Simulation summary

tetragonal Hf3Te2 (I4/mmm) (+0.75% uniaxial strain along [100]) was studied in vdW-DF2, where its density of states within about 0.2 eV of the Fermi energy equals 0.650 states/eV per atom, its total energy per atom referenced to zero strain equals 0.382 meV per atom and its uniaxial stress σ (positive in tension) equals 0.625 GPa.
In the lab, AgInTe2 (I-42d) shows a volume of 33.02 Å³/atom (diffraction). orthorhombic silver indium telluride (AgInTe2) (Pmc21) was studied in DFT-LDA, where its V/N equals 33 Å^3/atom.
orthorhombic AgMnTiS4 (Imma) was studied in r2SCAN+rVV10, where its density of states within about 0.4 eV of the Fermi energy equals 0.247 states/eV per atom and its largest atomic spin magnetic moment equals 3.805 μ_B.
When In2Ge2O7 (C2/m) is measured, a = 6.647, b = 8.773, c = 4.918 Å (300 K, X-ray diffraction, on the paper's own axes). thortveitite-type In2Ge2O7 (C2/m) was studied in DFT (PBEsol), where its cell parameter a equals 6.658 Å, its b equals 8.869 Å, its c lattice constant equals 4.961 Å, its ρ equals 5.645 g/cm^3 and its conventional-cell β equals 102.1 °.
PdPbI6 (R-3m) was studied in LAK (remark: doubtful: the average over energy may be far from the value at the Fermi level itself, and can even change the other way), where its density of states within about 0.2 eV of the Fermi energy equals 0.338 states/eV per atom.
orthorhombic RuNiCu (Imm2) (at 10 GPa) was studied in r2SCAN meta-GGA, where its longest Ni bond length in the first coordination shell equals 2.600 Å and its volume change equals -3.865 %.
monoclinic BaMgAg2Au3 (C2) was studied in r2SCAN+SOC, where its V/N equals 21 Å^3/atom.
Within r2SCAN meta-GGA, monoclinic FeV3P4 (Pm) (remark: doubtful) is found to have a theoretical E_gap of 0.0 eV.
Within MGGAC, orthorhombic Ag2Te3 (Immm) is found to have a theoretical E_gap of 0.0 eV.
monoclinic Cr4CP3 (C2) (at 8 GPa) was studied in MS-B86bl, where its density of states within about 0.4 eV of the Fermi energy equals 0.570 states/eV per atom.
Within DFT (PBEsol), orthorhombic CsTlCu2Br4 (I222) is found to have a theoretical E_gap of 2.5 eV.
LaY3Ge2Mo2O16 (C2) (+3% biaxial strain in the (010) plane) was studied in r2SCAN meta-GGA, where its V/N equals 13 Å^3/atom.
Within SevenNet-0 (machine-learned potential), cubic InCuSb (F-43m) is found to have a bulk elastic modulus of 59 GPa.
trigonal PdCo2PtIn2 (P3m1) was studied in HSE06 hybrid DFT, where its theoretical E_gap equals 0.0 eV.
Within HSE06 hybrid DFT, tetragonal ordered Si0.5Ge0.5 (P-4m2) (+1.5% biaxial strain in the (100) plane, other dimensions held) is found to have a lowest photon energy hν with α ≥ 10 μm⁻¹ of 2.613 eV, an optical reflectivity at a wavelength of 589 nm of 35.27 %, a real part of the complex refractive index at 589 nm of 3.924, an optical constant k at λ = 589 nm of 0.042, a real part of the complex refractive index at 193 nm of 1.104 and an optical constant k at λ = 193 nm of 2.883.
Sc2Ti2CrAl3 (I-4m2) was studied in HSE06 hybrid DFT, where its theoretical E_gap equals 0.0 eV.